First-principles data

tetragonal spinel LiZnNbO4; r2SCAN0; electronic permittivity: 3.77
Bi2CdS4 (C2/m); HSE06; calculated band gap: 2.18 eV
B1 AgBr, using the r²SCAN-relaxed structure; PBEsol (remark: on the structure from r²SCAN); electronic permittivity: 6.30 [experimental value: electronic permittivity = 4.62 (NaCl type)]
Ir2S3 (Pbcn); r2SCAN+D3; energy of formation: -0.53 eV per atom [experimental value: formation enthalpy = -58.4 kcal/mol (298 K)]
RbTbSe2 (R-3m), geometry from r2SCAN plus rVV10 nonlocal correlation; CAM-B3LYP (remark: 4f levels left out); calculated band gap: 5.37 eV
ZrIr (Pm-3m); HSE06, corrected for spin-orbit coupling; energy of formation: -0.87 eV per atom
cubic Rb2TeBr6; RPBE; volume: 43.7 Å³ per atom
cubic SiP2O7 (Pa-3); AM05 (remark: without LO-TO splitting); top optical phonon: 1331 cm⁻¹ [experimental value: highest zone-centre phonon = 1234 cm⁻¹ (cubic, polycrystal, Ag mode, Raman spectroscopy)]
spinel CdCr2O4 (Fd-3m); revPBE; electronic permittivity: 6.04 [experimental value: electronic permittivity = 4.6 (cubic spinel, single crystal, infrared reflectivity fit)]
polydymite (Ni3S4); vdW-DF2; volume: 16.7 Å³ per atom [experimental value: volume = 15.10 Å³/atom (diffraction)]
AlB2-type HfB2 (P6/mmm); optB88-vdW; isotropic shear modulus: 234 GPa; isotropic Young's modulus: 536 GPa; isotropic Poisson's ratio: 0.146; elastic constant C11: 584 GPa; elastic constant C12: 72.8 GPa; elastic constant C13: 130 GPa [experimental value: shear modulus = 228 GPa, Young's modulus = 480 GPa (hexagonal), Poisson's ratio = 0.12 (polycrystal)]
KPb2Cl5 (P2_1/c); RPBE; energy of formation: -1.39 eV per atom
wurtzite CdSe; r2SCAN+D4; highest phonon at Γ with LO-TO splitting: 206 cm⁻¹ [experimental value: zone-centre LO phonon = 210 cm⁻¹ (hexagonal, 298 K)]
δ-MoN (P63mc); PBE+D3; bulk modulus: 355 GPa [experimental value: bulk modulus = 335 GPa (hexagonal delta, powder, synchrotron XRD in diamond-anvil cell)]
LiNiPO4 (Pnma); r2SCAN+D4 (remark: with HSE06's ε∞); highest phonon at Γ with LO-TO splitting: 1184 cm⁻¹
Ca12Al14O33 (I-4); r²SCAN; cohesive energy: 6.16 eV per atom
CuAl2O4 spinel; HSE06; lattice constant a: 8.081 Å [experimental value: a = 8.078 Å (spinel)]
Hg3AsS4Br (P6_3mc); r2SCAN+rVV10; volume: 25.0 Å³ per atom
CeSn3 (Pm-3m); optB88-vdW; bulk modulus: 58 GPa [experimental value: bulk modulus = 54.3 GPa (Cu3Au type)]
rock-salt RbI (Fm-3m); PBE+D3; TO phonon at Γ: 76.5 cm⁻¹ [experimental value: zone-centre TO phonon = 75 cm⁻¹ (infrared reflectivity oscillator fit)]
Sn2P2S6 (Pc); revPBE+D3; volume: 21.4 Å³ per atom [experimental value: volume = 22.86 Å³/atom (diffraction)]
RbTiO(PO4) (Pna21); revPBE; isotropic shear modulus: 41.8 GPa; isotropic Young's modulus: 104 GPa; isotropic Poisson's ratio: 0.249; elastic constant C11: 121 GPa; elastic constant C12: 38.1 GPa; elastic constant C13: 41.4 GPa
AlB2-type MnB2; PBEsol; spin moment of Mn: 2.06 μB [experimental value: ordered moment = 2.6 μB (for Mn, 77 K)]
iseite (Mn2Mo3O8); r2SCAN+rVV10; lattice constant a: 5.769 Å; lattice constant c: 10.173 Å [experimental value: a = 5.795 Å (Zn2Mo3O8 type, hexagonal)]